DFT results

1. Ga₃Al₂P₃Sb₂ (Imm2, no. 44): HSE06 computed band gap 1.34 eV
2. Rh₈Co (I4/mmm, no. 139), (001) slab, 5.6 Å thin film: HSE06 (remark: not the ground state) computed band gap 0.00 eV
3. Ca₄Ag₂InGa (R3̄m, no. 166), (112̄0) slab, 10.4 Å thin film: HSE06 computed band gap 0.00 eV
4. VPt₄Pd₂ (C2/m, no. 12), (110) slab, 3.5 Å thin film: GGA-PBEsol computed band gap 0.00 eV
5. SrCuAs (P6̄m2, no. 187): PBEsol+D3 computed band gap 0.00 eV
6. HfAuCuIn (F4̄3m, no. 216): WC computed band gap 0.00 eV
7. Cu5Sn (R32): HSE06 computed band gap 0.00 eV [observed: Cu5Sn (phase not stated): band gap = 0 eV (metallic, no gap)]
8. Hf3Ru2Pd, (101) film, about 12 Å thick ({310} on the underlying cubic axes), with Fe for the outermost Ru: GGA-PBEsol computed band gap 0.00 eV
9. Ti₃Mo₂, (0001) film, thickness ≈ 9 Å, indexed as {111} in the underlying cubic cell: HSE06 computed band gap 0.00 eV
10. CaPtAl (P6̄2m, no. 189), (101̄0) slab, 5.9 Å thin film: vdW-DF-C09 computed band gap 0.00 eV
11. ordered Hf₀.₂₅Zr₀.₇₅S₂ (R3̄m, no. 166), sheet, layer number N = 1: LDA computed band gap 0.88 eV
12. Nb₂CN (Cmc2₁, no. 36), (110) slab, 12.4 Å thin film: HSE12s computed band gap 0.00 eV
13. YNiCuSi2 (I-4m2), (100) surface, 11.8 Å film: HSE06 computed band gap 0.00 eV
14. Cu5Ge (C2/m), (100) surface, 11.4 Å film: SG4 computed band gap 0.00 eV
15. Fe₂P₂O₇ (C2/m, no. 12), (010) slab, 11.9 Å thin film: r²SCAN+rVV10 (remark: doubtful: the cells may differ in a second way, such as a distortion that only some of them made, so their differences needn't come from the stated change) computed band gap 0.64 eV
16. NbV2Ru6Zn3 (Immm): LDA (VWN) computed band gap 0.00 eV
17. ordered LaP₀.₂₅Sb₀.₇₅ (Cmmm, no. 65): HSE12s computed band gap 0.00 eV
18. TaCo₃ (I4/mmm, no. 139), (100) slab, 5.4 Å thin film: PBEsol+DMFT computed band gap 0.00 eV
19. In3Ga2As3Sb2 (Imm2), (010) surface, 6.5 Å film: r²SCAN computed band gap 0.00 eV
20. TiAgIn (P6₃/mmc, no. 194), (112̄0) slab, 9.3 Å thin film: HSE06 computed band gap 0.00 eV
21. ScVO₄ (Cmcm, no. 63): r²SCANh computed band gap 4.37 eV [observed: ScVO4 (I41/amd): optical gap = 3.49 eV (77 K, lowest band of the luminescence excitation spectrum)]
22. Ba₂Bi₅As (Cm, no. 8): GAM computed band gap 0.00 eV
23. Mg₂Pb₂SnS₅ (R3m, no. 160), (112̄0) slab, 7.9 Å thin film: HSE06 (remark: doubtful: the cells may differ in a second way, such as a distortion that only some of them made, so their differences needn't come from the stated change) computed band gap 2.48 eV
24. NaGaSi (P6₃/mmc, no. 194), (112̄0) slab, 6.1 Å thin film: HISS (remark: doubtful: so small a gap may close between the k-points) computed band gap 0.08 eV